Simulation summary

Formula & Space group & Case & measured & Method & Result \\
\hline
Ta4W4Os & C2/m & - & - & GGA-PBE & formation enthalpy -0.20 eV per atom \\
LiAg2PS4 & I-42m & - & - & r2SCAN+rVV10 & D_calc 4.15 g/cm^3; energy above the convex hull of competing phases 31 meV atom⁻¹; energy of cohesion 3.47 eV per atom \\
Ag4MoO4 & P-4m2 & spin-paired calculation & - & r²SCAN & average volume per atom 17.2 Å³ per atom \\
stannite CuZn2InS4 & - & - & - & r²SCAN & formation enthalpy -0.81 eV per atom \\
Rb2FeF6 & I4/mmm & - & - & HSE & maximum atomic magnetic moment μ_max 1.73 μ_B; μ_0M_s 0.00 T; E(lowest non-FM order) − E(FM) 0.0 meV per magnetic atom \\
MgOsGe2 & Immm & - & - & r²SCAN & magnetic moment 0.00 μB per atom \\
LiBa2InS4 & Ama2 & - & LiBa2InS4 (P21/c): band gap = 3.05 eV (diffuse reflectance) & r2SCAN+rVV10 & calculated smallest direct gap 3.15 eV \\
La2Ni2O5 & Pbam & - & - & r²SCAN & magnetic moment 0.00 μB per atom \\